- ZrRh [Pm-3m]: DFT (r2SCAN) volume 17.7 Å³/atom [observed: volume = 17.24 Å³/atom (diffraction)]
- ThCu6 [No. 62]: DFT (r2SCAN) formation energy from the elements -0.14 eV atom⁻¹
- CsGaP [C2/m], (10-1) surface: r2SCAN+rVV10 (remark: perhaps lowered by a distortion) E_surf 0.18 J m-2
- HgBiP(0001) surface [No. 156]: r2SCAN+rVV10 E_surf 0.50 J m-2
- TaNi3Ir4 [I4/mmm], (116) surface: DFT (r2SCAN) E_surf 2.52 J m-2
- GaS2 [C2/m]: r2SCAN+rVV10 incompressibility 43 GPa
- ordered Mg0.2Zn0.8Se(3 1 0) surface [No. 82]: r2SCAN+rVV10 E_surf 0.67 J m-2
- YAlO3 [Pnma]: PBEsol ΔSCF, scaled to measurement lowest Ce³⁺ 4f–5d absorption energy 4.13 eV, photon energy of Ce(III) 5d-4f luminescence 3.63 eV
- NaCa2GeO4F [No. 1]: hybrid DFT (HSE06) total magnetic moment per atom 0.00 μ_B/atom
- TaMn2B4(1 1 2) surface [No. 71]: DFT (r2SCAN) r²SCAN adsorption energy E_ads of molecularly adsorbed H2 -0.45 eV
- Li3CuO2 [Ibam]: DFT (r2SCAN) volume 9.2 Å³/atom
- Y4Bi2O [No. 139]: DFT (r2SCAN) crystallographic density D_x 7.35 g/cm³, decomposition energy (negative if stable) 129 meV per atom, cohesive energy (E_coh) 4.87 eV atom⁻¹, D(E_F) 0.41 per eV per atom
- Ba3In2O6 [I4/mmm]: DD-RSH-CAM with spin-orbit coupling calculated E_g 3.10 eV [observed: band gap = 2.8 eV (tetragonal, powder)]
- B19 TiPd(1 1 1) surface: DFT (r2SCAN) work function φ 4.04 eV
- CeRuB2 [Pnma]: DFT (r2SCAN) volume 12.8 Å³/atom
- PrMg6Si2(0 0 1) surface [No. 123]: DFT (r2SCAN) (remark: on the first side of (001), next to Mg) ΔE‡_diss from NH3(g) (r²SCAN) 0.58 eV, E_a(NH3* dissociation, r2SCAN) 1.27 eV, NH3 dissociation TS energy (r2SCAN) 0.584 eV, r2SCAN final-state (FS) energy of NH3 split into neighbouring adsorbates -1.28 eV
- BaGe2P2 [No. 105]: r2SCAN+rVV10 G-modulus 36 GPa, elastic modulus 89 GPa
- Ti2SiC [No. 194], dilute solid solution of gold: DFT (r2SCAN) solution energy of Au relative to its pure element 0.34 eV, gold solution energy E_sol at saturation 0.53 eV, relaxation volume of the Au solute 6.8 Å3
- LaSbS3 [No. 33]: DFT (r2SCAN) volume 24.4 Å³/atom
- AgCuHgGeS4 [No. 82]: r2SCAN+rVV10 volume 21.1 Å³/atom
- Ti2B3(0 1 0) surface [No. 63]: the study of adsorption in HSE06+D4 (starting from r2SCAN's structures) energy of adsorption of hydrogen from D4-corrected HSE06 -0.94 eV, HSE06-D4 adsorption energy of CO -4.30 eV, E_ads(H) − E_ads(CO) (HSE06+D4) 3.35 eV
- Ti6Ge5 [No. 72]: DFT (PBEsol) crystallographic density D_x 6.33 g/cm³, decomposition energy (negative if stable) 9 meV per atom, D(E_F) 0.90 per eV per atom
- Zr5Rh2In4 [No. 55]: DFT (r2SCAN) formation energy from the elements -0.65 eV atom⁻¹
- Ta2Mo3(1 1 2) surface [No. 139]: DFT (r2SCAN) E_surf 3.21 J m-2
- MnAlCl6(1 1 -2) surface [No. 5]: r2SCAN+rVV10 E_surf 0.19 J m-2
- PbMg7Cd16Se16S8 [Pm]: HSEsol calculated E_g 1.74 eV
- alpha-PdSn2: DFT (r2SCAN) incompressibility 93 GPa
- Ti8C2N3 [No. 166]: DFT (r2SCAN) crystallographic density D_x 4.84 g/cm³, decomposition energy (negative if stable) 45 meV per atom, cohesive energy (E_coh) 6.47 eV atom⁻¹, D(E_F) 0.49 per eV per atom
- CaAu2Si [No. 62]: DFT (r2SCAN) calculated E_g 0.00 eV
- CuAlOSe [P4/nmm]: DFT (r2SCAN) total magnetic moment per atom 0.00 μ_B/atom
- Cu2SiTeS2 [Cmc21]: DFT (r2SCAN) G-modulus 35 GPa, elastic modulus 91 GPa
- Th3Rh7Be2 [Cmmm]: DFT (r2SCAN) total magnetic moment per atom 0.00 μ_B/atom